At the GW (G₀W₀@PBE) level, CdMgTe2 (No. 160) ((0001)-plane biaxial strain: -3%) shows a computed band gap of 2.29 eV.
According to HSE06@PBE, Ga5AlN6 (P31m) (+2% uniaxial strain along [11-20], other dimensions held) has a computed band gap of 3.14 eV.
According to PBE+D3, PbSiP2 (No. 156) ((0001)-plane biaxial strain: +0.8%) has a computed band gap of 0.30 eV.
At the PBEsol level, InSc2YN4 (No. 166) shows a computed band gap of 0.64 eV.
According to HSE06, GaTiTaO6 (P42nm) has a computed band gap of 3.38 eV.
According to HSE06, Al3Ga2Sc2N7 (No. 8) has a computed band gap of 3.40 eV.
According to HSE06@PBE, Zr2BiLiO6 (No. 25) has a computed band gap of 4.12 eV.
At the r2SCAN level, Ni3CoGe4 (No. 6) shows a computed band gap of 0.00 eV.
According to revPBE+D3(BJ), GeF2 (No. 62) ((001)-plane biaxial strain: -1.5%) has a computed band gap of 4.22 eV.
At the PBE0@PBE level, HfSSe (No. 156) shows a computed band gap of 2.00 eV.
At the BLYP level, NbW2TiSi4 (No. 25) (uniaxial [010] strain of -1%) (remark: doubtful: it relaxed to a cell whose proportions differ from the given one's by over 8%) shows a computed band gap of 0.00 eV.
At the TASK level, rock-salt KCl shows a computed band gap of 8.76 eV. Experimentally, it has a band gap of 8.7 eV.